Simulation summary

Formula & Space group & System & Theory & Remark & Result & measured \\
\hline
trigonal MoZrSnSe6 & P312 & - & r2SCAN+rVV10 & - & bulk modulus 36 GPa & - \\
tetragonal YScTe & P4/nmm & - & PET-MAD-S 1.6 (machine-learned potential) & - & elastic constant C44 33.32 GPa; Poisson's ratio (Hill average) 0.344; longitudinal speed of sound in a polycrystal 4.154 km/s; transverse speed of sound in a polycrystal 2.027 km/s; elastic Debye temperature 231.3 K & - \\
Ta3Si & I-4 & - & vdW-DF2 & - & volume 18 Å³ per atom & - \\
rhombohedral ZnLa2MnO6 & R-3 & - & HSE06 & - & volume 12 Å³ per atom & - \\
orthorhombic ordered In0.25Al0.75P0.75As0.25 & Pmm2 & - & r2SCAN & - & volume 22 Å³ per atom & - \\
cubic Sc4GeTe3 & Pm-3m & +2% biaxial strain in the (001) plane & r2SCAN & - & density 5.227 g/cm³; mean distance to the nearest neighbour 2.882 Å; shortest distance from Ge to its first shell of neighbours 2.882 Å; longest distance from Ge to its first shell of neighbours 2.958 Å; strain normal to the (001) plane -0.627 % & - \\
Y2HfO5 & Cmcm & +1.2% biaxial strain in the (001) plane & r2SCAN & - & calculated smallest direct gap 4.764 eV & - \\
tetragonal RuRhCo2Al4 & I4/mmm & +0.75% biaxial strain in the (001) plane & HSE06 & - & volume 12 Å³ per atom & - \\
W3Hf2Ta3C8 & P2/m & - & r2SCAN & - & density of states within about 0.4 eV of the Fermi level 0.293 states/eV per atom; shear modulus (Hill average) 224.4 GPa; Young's modulus (Hill average) 549.4 GPa; Poisson's ratio (Hill average) 0.224; longitudinal speed of sound in a polycrystal 6.599 km/s; transverse speed of sound in a polycrystal 3.935 km/s & - \\
monoclinic LaScH2I4 & C2/m & - & rVV10 & doubtful: the result may have an error that comes from the set-up or the analysis & hole mass (harmonic mean over directions) 2.154 m_e & - \\
tetragonal ScPtCo2 & P4/mmm & spins up-up-down-down & HISS & - & net moment 0.0 μB per atom & - \\
rhombohedral Fe3N2 & R-3c & - & HSE06 & - & energy of formation 1.0 eV per atom & - \\
orthorhombic Ti2BN & Cmcm & - & r2SCAN & - & longest distance from Ti to its first shell of neighbours 2.177 Å & - \\
CaCuCl6 & R-3 & - & r2SCAN & doubtful: it includes the strain energy of another functional's geometry & energy of formation -1.1 eV per atom & - \\
orthorhombic Ca2SO & Pmma & - & WC & - & lowest optical phonon at the zone centre (negative if imaginary) 44.24 cm⁻¹ & - \\
InCuTiCl6 & P312 & +1.5% biaxial strain in the (0001) plane & r2SCAN & - & volume 26 Å³ per atom & - \\
Hf3SSe3Te2 & Cm & - & r2SCAN+D3(BJ) & - & calculated smallest direct gap 0.405 eV & - \\
Ta2Pb & I4/mmm & - & PBEsol & - & energy of formation 0.3 eV per atom & - \\
Zr3MnAl3Si2 & P-62m & - & rMS-RPBEl & - & density of states within about 0.2 eV of the Fermi level 0.446 states/eV per atom & - \\
orthorhombic Zr3Co4Ge4 & Immm & - & vdW-DF3-opt1 & - & density of states within about 0.4 eV of the Fermi level 0.752 states/eV per atom & - \\
tetragonal Ni2TaAl & P4/mmm & - & mBEEF & - & energy of formation -0.5 eV per atom & - \\
orthorhombic Co4RhNiAl6 & Imm2 & +1% uniaxial strain along [001], other dimensions held & HSE12s & - & density of states within about 0.4 eV of the Fermi level 0.286 states/eV per atom; spin polarisation near the Fermi level -21.63 %; largest spin moment on one atom 1.665 μB & - \\
Sb2O3 & P63mc & at 12 GPa & r2SCAN & - & mean electron mass 0.34 electron masses & - \\
tetragonal Sc5Rh4Pd & P4/mmm & - & MACE-MPA-0 (machine-learned potential) & without LO-TO splitting & top optical phonon 261 cm⁻¹ & - \\
trigonal Co2Cu7 & P-31m & - & PBEsol & - & energy of formation 0.1 eV per atom & - \\
triclinic C7H3ClN2O2 & P-1 & -1.6% uniaxial strain along [010] & r2SCAN+D3(BJ) & - & volume 12 Å³ per atom & unstrained C7H3ClN2O2 (P-1): volume 12.91 Å³/atom (294 K, diffraction) \\
hexagonal V2NbSe4Te2 & P-6m2 & - & r2SCAN+rVV10 & - & net moment 0.3 μB per atom & - \\
cubic FeCo7 & Fm-3m & +2% biaxial strain in the (001) plane, other dimensions held & MEAM (force field) & - & energy relative to the unstrained cell 11.78 meV/atom; mean in-plane stress, positive in tension 8.035 GPa & - \\
IrGa4Al & I4/mcm & -3.6% biaxial strain in the (001) plane & N12 & - & density of states within about 0.4 eV of the Fermi level 0.349 states/eV per atom; energy relative to the unstrained cell 30.76 meV/atom; mean in-plane stress, positive in tension -8.483 GPa & - \\
tetragonal TiNi4Ga3 & I4/mmm & - & PBEsol & - & volume 12 Å³ per atom & - \\
monoclinic ordered ScTeCl0.5Br0.5 & Cm & - & r2SCAN+rVV10+SOC & - & energy of formation -1.7 eV per atom & - \\
rocksaline MgMoN2 & - & - & HSE06 & - & lattice constant a 2.893 Å; lattice constant c 10.49 Å; density 6.475 g/cm³; mean distance to the nearest neighbour 2.113 Å; shortest distance from Mo to its first shell of neighbours 2.102 Å; longest distance from Mo to its first shell of neighbours 2.102 Å & a = 2.911, c = 10.55 Å (powder XRD) \\